1. TaRuCo2 (P4/mmm, No. 123): PBE (remark: without LO-TO splitting) ω_max(Γ) 228 1/cm
2. CaSrRu2O6 (Imm2): SevenNet-l3i5 (machine-learned potential) volume 12.2 Å3/atom
3. cubic perovskite CaNbO3 (Pm-3m): PBEsol lowest zone-center optical phonon frequency (negative if imaginary) -88.58 1/cm
4. HfFe2 (Fd-3m, No. 227), ferromagnetic (001) sheets with alternating magnetization: PBE density of states within about 0.2 eV of the Fermi energy 1.444 states/eV per atom, maximum local spin moment 0.721 μ_B
5. Nb3Sn (Pm-3m, No. 221), at a pressure of 3 GPa: r²SCAN volume 18.4 Å3/atom; vs measured: Nb3Sn (Pm-3n) at ambient pressure: volume 18.64 Å³/atom (diffraction)
6. rock-salt LiCl (Fm-3m, No. 225), biaxial ε∥ = +3%, (110) plane: r²SCAN (remark: without LO-TO splitting) ω_max(Γ) 180 1/cm; vs measured: LiCl (Fm-3m): highest zone-centre phonon 201 cm⁻¹ (film, far-infrared transmission)
7. ZrSiO4 (Cmmm, No. 65): PW91 formation energy -2.86 eV/atom; vs measured: ZrSiO4 (tetragonal, I41/amd): formation enthalpy -1990 kJ/mol
8. TiO2(B) (C2/m): PBE unit-cell parameter a 12.27 Å, b 3.755 Å, lattice parameter c 6.625 Å, calculated density 3.634 g/cm³, average nearest-neighbor distance 1.861 Å, angle between the a and c axes of the conventional cell 107.0 degrees; vs measured: a = 12.179, b = 3.741, c = 6.525 Å (powder, diffraction, on the paper's own axes), density 3.73 g/cm³ (TiO2(B), monoclinic)
9. CrNbF6 (I4/mmm, No. 139), biaxial ε∥ = +3%, (001) plane: r²SCAN out-of-plane strain ε⊥ for the (001) orientation -1.207 %
10. MnPtGe (P63/mmc, No. 194), FM spin arrangement: PBE formation energy -0.29 eV/atom
11. cubic perovskite KZnF3, [001] axis strained uniaxially by -2%: PBEsol calculated density 4.047 g/cm³, average nearest-neighbor distance 2.182 Å, shortest F–neighbor distance in the first coordination shell 1.989 Å, longest F–neighbour distance in the first coordination sphere 2.041 Å, average transverse strain 0.571 %; vs measured: unstrained KZnF3 (cubic perovskite, Pm-3m): density 4.024 g/cm³ (295 K, X-ray density)
12. YCl3 (P63/m, No. 176), at a pressure of 3 GPa: GW (G0W0@PBE) calculated lowest direct band-gap energy E_dir 6.221 eV
13. ordered Ge0.5Sn2.5N4 (Pm, No. 6): MACE-MPA-0 (machine-learned potential) lowest zone-center optical phonon frequency (negative if imaginary) -49.72 1/cm
14. WSSe (P3m1): PET-OMAD-S+D3(BJ) (machine-learned potential) volume 17.6 Å3/atom
15. Cu3VSeS3 (R3m, No. 160), biaxial ε∥ = +1.5%, (0001) plane: r²SCAN out-of-plane strain ε⊥ for the (0001) orientation -1.204 %
16. Hf2TaNbC4 (C2/m): r²SCAN formation energy -0.98 eV/atom
17. Sc2FeAlO6 (C2/m, No. 12): PET-OMat-S (machine-learned potential) (remark: without LO-TO splitting) ω_max(Γ) 836 1/cm
18. GdGa3O6 (C2/m, No. 12): HSEsol calculated energy gap 4.00 eV
19. ordered Sc0.5In0.5N (C2/m, No. 12): PET-OMAD-S (machine-learned potential) lowest zone-center optical phonon frequency (negative if imaginary) 98.79 1/cm
20. NbMo5 (Cmmm, No. 65), biaxial ε∥ = +1%, (001) plane: PBEsol density of states within about 0.2 eV of the Fermi energy 0.542 states/eV per atom, E(ε) − E(0) 3.799 meV per atom, average in-plane stress (σxx + σyy)/2 (tensile > 0) 4.035 GPa
21. InP (P4/nmm, No. 129): LDA Fermi velocity averaged over the Fermi surface 3.892 10⁵ m/s
22. CuSbS2 (Pmn21, No. 31): PET-MAD-S 1.6 (machine-learned potential) (remark: doubtful: it includes the strain energy of another functional's geometry) formation energy -0.26 eV/atom; vs measured: CuSbS2 (Pnma): formation enthalpy -126.9 kJ/mol, or -0.3288 eV/atom (powder, 298 K, EMF with a Cu+ solid electrolyte)
23. ZrCl4 (P2/c, No. 13): PBE+D3(BJ) (remark: doubtful) direction-averaged hole mass mh (harmonic mean) 1.811 m_e
24. willemite-II Si3N4 (I-43d, No. 220), biaxial ε∥ = -2%, (001) plane: LDA volume 9.3 Å3/atom; vs measured: unstrained Si3N4 (P63/m): volume 10.40 Å³/atom (295 K, diffraction)
25. ZrMo3N4 (P-6m2, No. 187), P3m1 ordering, 6% unlike pairs: PBEsol shear sound speed (polycrystalline) 4.964 km/s, ΘD (elastic) 752.8 K
26. La2LuAlO6 (C2/m, No. 12), uniaxially strained by -3.6% along [010], zero transverse strain: PBE0@PBE calculated energy gap 6.79 eV
27. CeAsP (P4/nmm, No. 129): PBE+D3 calculated energy gap 0.00 eV
28. RuCu3Al8 (C222), +2% biaxial strain in the (010) plane, other dimensions held: LDA density of states within about 0.4 eV of the Fermi energy 0.416 states/eV per atom, average in-plane stress (σxx + σyy)/2 (tensile > 0) 4.707 GPa
29. TaGe (F-43m, No. 216): PBEsol volume 24.2 Å3/atom
30. Ba2AgSb (Fm-3m, No. 225), +1.12% shear, axes [110] and [001]: PBE E(ε) − E(0) 0.226 meV per atom, stress in shear 0.177 GPa
31. Co3Al5 (Pm, No. 6), biaxial ε∥ = +2%, (001) plane: PBEsol density of states within about 0.2 eV of the Fermi energy 0.693 states/eV per atom, E(ε) − E(0) 9.215 meV per atom, average in-plane stress (σxx + σyy)/2 (tensile > 0) 5.641 GPa
32. W3VGeSi7 (Imm2, No. 44): PBEsol volume 13.4 Å3/atom